formula; space group; case; method; result; lab value
CdLa2O4; C2/m, no. 12; -; DFT-r2SCAN; net magnetization 0.00 μ_B/atom; -
Ca2Cs3Br7; I4/mmm, no. 139; -; r2SCAN0; "calculated minimum direct band gap 6.82 eV; D_calc 3.64 g/cm3; energy relative to the most stable decomposition products 0 meV atom⁻¹"; -
cobalt tellurite; Pnma, no. 62; -; r2SCAN+U+rVV10; net magnetization 0.00 μ_B/atom; -
Mo2ClF5; I4_1md, no. 109; -; r2SCAN+U; calculated band-gap energy 3.69 eV; -
rock-salt titanium carbide; Fm-3m, no. 225; -; DFT-PBE; "shear modulus μ 180 GPa; modulus of elasticity in tension 435 GPa"; shear modulus = 186 GPa (single crystal, 298 K), Young's modulus = 450 GPa (fcc)
CrThAsN; P4/nmm, no. 129; -; DFT-r2SCAN; "largest site-resolved magnetic moment 3.08 μ_B; magnetization 0.00 T; absolute spin polarisation at the Fermi level 0.0 %; energy gain of the FM state over the most stable alternative spin configuration -177 meV per magnetic atom"; -
Al5Ni2Y; Immm, no. 71; -; DFT-PBE; "D_calc 4.31 g/cm3; energy relative to the most stable decomposition products 11 meV atom⁻¹; cohesive energy 4.44 eV atom⁻¹; electronic density of states at the Fermi level N(E_F) 0.31 per eV per atom"; -
Co4LaB4; P4_2/n, no. 86; -; DFT-PBE; ΔH_f -0.45 eV atom⁻¹; -
Tl2SrSnS4; P21212; -; r2SCAN+rVV10; net magnetization 0.00 μ_B/atom; -
TlFeCl6; R-3; -; r2SCAN+rVV10; calculated band-gap energy 1.13 eV; -
RuCrBa2O6; Fm-3m, no. 225; start: r²SCAN; spin-polarised G0W0 from r2SCAN; lowest empty d level relative to the conduction band minimum (G0W0 on top of r²SCAN) 0.00 eV; -
CoCs2O3; C2/m, no. 12; -; r2SCAN+U; "largest site-resolved magnetic moment 2.84 μ_B; magnetization 0.00 T; energy gain of the FM state over the most stable alternative spin configuration -79 meV per magnetic atom"; -
BiNpTe; I4/mmm; -; r2SCAN+rVV10; net magnetization 0.00 μ_B/atom; -
RuSi4P4; P1, no. 1; -; evGW0; calculated band-gap energy 1.94 eV; optical gap = 1.9 eV (at an unstated temperature, by diffuse reflectance)
WNb2TaS8; Cm, no. 8; -; r2SCAN+rVV10; "D_calc 5.83 g/cm3; cohesive energy 5.71 eV atom⁻¹; electronic density of states at the Fermi level N(E_F) 0.257 per eV per atom"; -
chromium antimonate; I4_1md, no. 109; -; r2SCAN+U; D_calc 6.08 g/cm3; -
VTiN2; P4/mmm, no. 123; -; DFT-r2SCAN; cell volume per atom 9.3 A^3/atom; -
diamminenickel(II) iodide; Imm2, no. 44; -; HSE06+D3; net magnetization 0.00 μ_B/atom; -
ordered Ac2Te2.5S0.5; P2_1/m, no. 11; -; r2SCAN+rVV10; cell volume per atom 35.7 A^3/atom; -
Cu2SrO2; I4_1/amd, no. 141; -; DFT-PBE; net magnetization 0.00 μ_B/atom; -
MnCa4BN6; I-42m, no. 121; -; DFT-r2SCAN; ΔH_f -0.63 eV atom⁻¹; -
NiGdB4; Cmmm, no. 65; -; DFT-r2SCAN; net magnetization 1.18 μ_B/atom; -
NiLuSi; Pnma, no. 62; -; DFT-r2SCAN; "shear modulus μ 76.5 GPa; modulus of elasticity in tension 192 GPa"; -
Mn12F23; Cmmm, no. 65; -; r2SCAN+U+rVV10; "D_calc 3.90 g/cm3; energy relative to the most stable decomposition products 41 meV atom⁻¹"; -
Pd3Cs2F12; P-4m2, no. 115; -; DFT-r2SCAN; ΔH_f -1.80 eV atom⁻¹; -
Ag2Cs2F13; P-1, no. 2; -; DFT-r2SCAN; "largest site-resolved magnetic moment 0.79 μ_B; magnetization 0.04 T; energy gain of the FM state over the most stable alternative spin configuration 0.0 meV per magnetic atom"; -
As4OS5; Cm, no. 8; -; r2SCAN+D4; "D_calc 3.12 g/cm3; energy relative to the most stable decomposition products 137 meV atom⁻¹"; -
vacancy-ordered double perovskite cesium hexabromoplatinate; -; -; the Wannier-Mott model (on r2SCAN's masses and permittivity); "Wannier-Mott exciton binding energy 0.420 eV; Wannier-Mott exciton radius 4.5 Å"; -
NaFeAs2O7; P21; -; r2SCAN+U; net magnetization 0.00 μ_B/atom; -
orthorhombic sodium hydroxide; -; -; G0W0 from r2SCAN; calculated minimum direct gap minus fundamental gap from G0W0, excluding exciton binding 0.00 eV; -
Zr2FeS4; Cm, no. 8; -; DFT-r2SCAN; "D_calc 4.36 g/cm3; energy relative to the most stable decomposition products 25 meV atom⁻¹; cohesive energy 5.49 eV atom⁻¹"; -
U3Rb3Se2S4; C2/m, no. 12; -; DFT-PBE; ΔH_f -1.32 eV atom⁻¹; -